First-principles data

C3H6MoN2O6 (P21/m) / evGW0@r2SCAN / computed smallest direct gap 6.072 eV
CaCdC2O6 (R-3, No. 148) / GW (G0W0 from PBEsol) / computed smallest direct gap 6.831 eV
Y2HfN2S2 (I4/mmm, No. 139) / HSE / computed smallest direct gap 1.694 eV
Sc4InAl2N7 (R-3m), at 3 GPa / HSE / computed smallest direct gap 2.759 eV
LaLuSc2Se6 (lanthanum lutetium scandium selenide) (P3m1, No. 156) / r²SCAN (remark: doubtful: the cell's symmetry or starting geometry may have kept it from a lower structure) / computed smallest direct gap 1.505 eV
BaAlBO3F2 (P63/m, No. 176) / RS-DDH / computed smallest direct gap 10.14 eV; vs lab value: BaAlBO3F2 (P-62c): optical gap = 7.52 eV (UV absorption edge)
GaAl4Sb2As3 (I-4m2, No. 119) / SG4 / computed smallest direct gap 0.576 eV
AlBN2 (Pmm2), at 4 GPa / r2SCAN+rVV10 / computed smallest direct gap 3.481 eV
Ba2LaTaO6 (barium lanthanum tantalum oxide) (R-3, No. 148), -0.75% strain applied along the [1-100] axis / evGW0@r2SCAN / computed smallest direct gap 5.517 eV
Sc6WO12 (scandium tungsten oxide) (R-3, No. 148), -1% strain applied along the [1-100] axis / SCAN0 / computed smallest direct gap 5.883 eV
HfGeO4 (C2/m, No. 12) / HSE / computed smallest direct gap 5.698 eV / median energy of the optical transitions 11.52 eV
SrCaAg4Ge2S8 (P222, No. 16) / MN15 / computed smallest direct gap 3.040 eV
BeCd2HgS4 (I-42m) / MN15 / computed smallest direct gap 3.585 eV / median energy of the optical transitions 8.344 eV
SrPb2Hf3O9 (Cmmm) / HSE / computed smallest direct gap 4.361 eV
Sr2Ta2O7 (strontium tantalum oxide) (Cmc21, No. 36), +1% (001) biaxial strain / DFT-LDA / computed smallest direct gap 2.753 eV; vs lab value: unstrained Sr2Ta2O7 (Cmcm): band gap = 4.6 eV (powder)
CsAg2AuS2 (cesium silver gold sulfide) (C2/c, No. 15) / r2SCANh / computed smallest direct gap 2.818 eV
Na3Mn2BiO6 (sodium manganese bismuth oxide) (C2, No. 5), +0.75% (001) biaxial strain / DD-r2SCANH / computed smallest direct gap 2.700 eV / largest spin moment on one atom 3.771 μB
Mg2Cd3ZnO6 (P2/m), -0.5% uniaxial strain along [010] / PBE0@PBE / computed smallest direct gap 2.812 eV
WSeBr2I2 (P1) / HSE / computed smallest direct gap 1.348 eV
Ga2O6BrCl (R3m, No. 160) / HSE / computed smallest direct gap 4.470 eV / shear modulus (Hill average) 7.06 GPa / Young's modulus (Hill average) 17.60 GPa / elastic constant C11 33.06 GPa / elastic constant C12 14.08 GPa / elastic constant C13 5.51 GPa
La3CuSnSe7 (lanthanum copper tin selenide) (P63, No. 173), +2% biaxial (0001) strain at constant perpendicular cell length / r²SCAN / computed smallest direct gap 1.703 eV
fluorite-type SiO2 / HSE06@PBE / computed smallest direct gap 3.616 eV; vs lab value: SiO2 (P42/mnm): optical gap = 8.75 eV (single crystal, 290 K, optical absorption threshold)
C12H10N2Te2 (P1, No. 1), under an applied pressure of 1.5 GPa / HSE06+D3(BJ) / computed smallest direct gap 2.378 eV
GaAlPAs (Pmm2, No. 25) / sX-LDA / computed smallest direct gap 1.768 eV
CsYS2 (cesium yttrium sulfide) (R-3m, No. 166) / AK13 / computed smallest direct gap 4.047 eV
C6H20Cl2N2O10 (C2/c), at 6 GPa / HSE06+D3(BJ) / computed smallest direct gap 8.243 eV
SiC (P3m1), -2% uniaxial strain along [1-100] / GFN1-xTB (tight binding) / computed smallest direct gap 2.891 eV; vs lab value: unstrained SiC (cubic, F-43m): smallest direct gap = 6.0 eV (300 K)
PbGe2SSe2 (Imm2, No. 44), under an applied pressure of 4 GPa / DFT-LDA (remark: doubtful: the k-points may have missed a band edge, or a crossing of bands) / computed smallest direct gap 0.549 eV
CClN (Imm2) / HSE03 / computed smallest direct gap 6.817 eV / hole mass (harmonic mean over directions) 1.512 m_e
wolframite-type InVO4 / PBE0 / computed smallest direct gap 3.770 eV
Ge3ZnS4 (R-3m), on the lattice of Sn3ZnS4 / HSE / computed smallest direct gap 1.067 eV
CO2 (P42/mnm, No. 136), under an applied pressure of 1 GPa / HSE06+D3 / computed smallest direct gap 8.906 eV